DFT results

We ran PBEsol on a neutral O vacancy (VO) (site 3 of 4) in monoclinic UPb₂TeO₈ (space group P2₁/c) (24-atom simulation cell) (remark: doubtful) and found that its maximum atom-resolved spin moment is 1.045 Bohr magnetons. When post-perovskite MgGeO3 (space group Cmcm) is calculated with PBEsol, the calculated bandgap is 2.70 eV. When MgGeO3 (Pbca) is measured, the optical gap is 5.68 eV (polycrystal, 295 K, diffuse reflectance).